First-principles data

| crystal | space group | experiment | theory | remark | mean atomic volume [Å³/atom] |
|---|---|---|---|---|---|
| Au₃TaSe₂S₂ | Cmm2, #35 | - | r2SCAN | - | 27.0 |
| Li₂TlAsI₆ | R3̄, #148 | - | r2SCAN | - | 38.0 |
| Nb₁₆ZrV | C2/m, #12 | - | PBEsol | - | 17.4 |
| Ba₂Sr₃Ca₄ | C2/m, #12 | - | PBEsol | - | 48.2 |
| Si₂GeC₂ | Cm, #8 | - | PBEsol | - | 12.2 |
| In₂AlTe₄ | I4̄2m, #121 | - | r2SCAN-L | doubtful: it relaxed to a cell whose proportions differ from the given one's by over 8% | 36.7 |
| Nb₃N | Pnma, #62 | - | PET-OMat-S (machine-learned potential) | - | 15.4 |
| CdHg₁₁S₁₂ | Pm, #6 | - | Stillinger-Weber (force field) | - | 25.1 |
| InSbS₃Se | P1, #1 | - | r2SCAN | - | 29.7 |
| VBiO₃ | Pnma, #62 | - | r2SCAN+rVV10 | - | 11.8 |
| SrO₂ | Immm, #71 | SrO2 (I4/mmm): volume 13.76 Å³/atom (diffraction) | PBEsol | - | 14.9 |
| CuIn₂SbSe₂ | F222, #22 | - | r2SCAN | - | 28.0 |
| Y9Al3SO2 | P-3m1 | - | PBEsol | - | 22.2 |
| Zr₄CoNi | I422, #97 | - | SevenNet-0 (machine-learned potential) | - | 18.6 |
| HfTi₄MoSi₄ | P4/m, #83 | - | r2SCAN | - | 15.4 |
| Fr3Ag3Sb2 | R-3m | - | r2SCAN+SOC | - | 39.3 |
| AgZn₂AlS₄ | I4̄2m, #121 | - | r2SCAN-L | - | 20.4 |
| TiV₃O₆ | R3, #146 | - | SevenNet-l3i5 (machine-learned potential) | - | 10.7 |
| CaPb₂ | Pnma, #62 | - | PET-MAD-S 1.6 (machine-learned potential) | - | 30.8 |
| La₆AlCrO₂ | Fm3̄m, #225 | - | r2SCAN | doubtful: two programs disagree under PBEsol | 25.8 |
| Ni5Ag3 | Cmmm | - | PET-OMat-S (machine-learned potential) | - | 13.3 |
| LiCaBi | Pnma, #62 | - | r2SCAN | - | 26.0 |
| Mn₃Fe₅ | R3̄m, #166 | - | PET-OMat-S (machine-learned potential) | not the ground state | 10.9 |
| Ca₃Mg₂In₃ | Immm, #71 | - | r2SCAN | - | 26.4 |